Computed values

crystal	space group	system	method	result	experiment
BAlN2	P-4m2	-	GGA-PBEsol	a-axis lattice constant 2.797 angstrom; c lattice constant 4.135 angstrom; density 3.379 g/cm3; average nearest-neighbor distance 1.693 angstrom; minimum first-shell distance around B 1.642 angstrom; maximum distance from B to its first-shell neighbors 1.642 angstrom	-
MoWNb2S8	P3m1	ε_biax = +3% in the (0001) plane	r2SCAN+D3(BJ)	a-axis lattice constant 3.346 angstrom; c lattice constant 24.25 angstrom; density 5.100 g/cm3; average nearest-neighbor distance 2.460 angstrom; minimum first-shell distance around Mo 2.445 angstrom; maximum distance from Mo to its first-shell neighbors 2.447 angstrom	-
TiBaO3	Amm2	ε_biax = +1.5% in the (010) plane	GGA-PBEsol	a-axis lattice constant 4.014 angstrom; length of lattice vector b 5.619 angstrom; c lattice constant 5.757 angstrom; density 5.964 g/cm3; average nearest-neighbor distance 2.076 angstrom; minimum first-shell distance around Ba 2.785 angstrom	TiBaO3 (Amm2): a = 3.986, b = 5.674, c = 5.69 Å (diffraction, on the paper's own axes); unstrained TiBaO3 (phase II): density = 6.02 g/cm³ (calculated density, as from X-ray cell)
Ba2F2ClI	P4mm	-1% strain applied along the [110] axis	GGA-PBEsol	a-axis lattice constant 4.385 angstrom; c lattice constant 8.139 angstrom; density 5.040 g/cm3; average nearest-neighbor distance 2.859 angstrom; minimum first-shell distance around I 3.515 angstrom; maximum distance from I to its first-shell neighbors 4.585 angstrom	-
CoTe	P6_3/mmc	ε_biax = -1.5% in the (0001) plane	GGA-PBE	a-axis lattice constant 3.852 angstrom; c lattice constant 5.367 angstrom; density 8.981 g/cm3; average nearest-neighbor distance 2.598 angstrom; minimum first-shell distance around Te 2.598 angstrom; maximum distance from Te to its first-shell neighbors 2.598 angstrom	unstrained CoTe (NiAs type, P63/mmc): a = 3.89, c = 5.36 Å (composition may deviate from nominal); unstrained CoTe (hexagonal, P63/mmc): density = 8.8 g/cm³ (298 K)
wurtzite ZnS	-	ε_biax = -2.4% in the (0001) plane	GGA-PBEsol	a-axis lattice constant 3.693 angstrom; c lattice constant 6.306 angstrom; density 4.346 g/cm3; average nearest-neighbor distance 2.293 angstrom; minimum first-shell distance around Zn 2.293 angstrom; maximum distance from Zn to its first-shell neighbors 2.310 angstrom	unstrained ZnS (wurtzite 2H, P63mc): density = 4.09 g/cm³ (X-ray density); unstrained ZnS (wurtzite, P63mc): a = 3.819, c = 6.247 Å
MoTiTe4	C2/m	-1% strain applied along the [010] axis	rev-vdW-DF2	a-axis lattice constant 28.14 angstrom; length of lattice vector b 3.558 angstrom; c lattice constant 6.348 angstrom; density 7.013 g/cm3; average nearest-neighbor distance 2.741 angstrom; minimum first-shell distance around Ti 2.752 angstrom	-
MoW2Nb	P2/m	-	GGA-PBEsol	a-axis lattice constant 2.749 angstrom; length of lattice vector b 4.503 angstrom; c lattice constant 5.248 angstrom; density 14.46 g/cm3; average nearest-neighbor distance 2.734 angstrom	-
ZnFe5O8	F-43m	-	GGA-PBE	a-axis lattice constant 8.463 angstrom; density 5.178 g/cm3; average nearest-neighbor distance 1.964 angstrom; minimum first-shell distance around Zn 1.967 angstrom; maximum distance from Zn to its first-shell neighbors 1.967 angstrom	-
NbCuO3	R-3c	-3% strain applied along the [11-20] axis	GGA-PBE	a-axis lattice constant 5.245 angstrom; c lattice constant 14.48 angstrom; density 6.060 g/cm3; average nearest-neighbor distance 1.986 angstrom; minimum first-shell distance around O 1.974 angstrom; maximum distance from O to its first-shell neighbors 2.025 angstrom	-
Tl2TeCl6	Fm-3m	-	DFT-LDA	a-axis lattice constant 9.744 angstrom; density 5.378 g/cm3; average nearest-neighbor distance 2.723 angstrom; minimum first-shell distance around Te 2.517 angstrom; maximum distance from Te to its first-shell neighbors 2.517 angstrom	a = 10.13 Å (K2PtCl6 type (J1_1))
lanarkite (Pb2SO5)	-	-3% strain applied along the [010] axis	GGA-PBE	a-axis lattice constant 14.12 angstrom; length of lattice vector b 5.633 angstrom; c lattice constant 7.232 angstrom; density 6.677 g/cm3; average nearest-neighbor distance 1.808 angstrom; minimum first-shell distance around Pb 2.307 angstrom	Pb2SO5 (C2/m): a = 13.746, b = 5.696, c = 7.066 Å (on the paper's own axes); unstrained Pb2SO5 (lanarkite, C2/m): density = 7 g/cm³ (calculated from X-ray cell)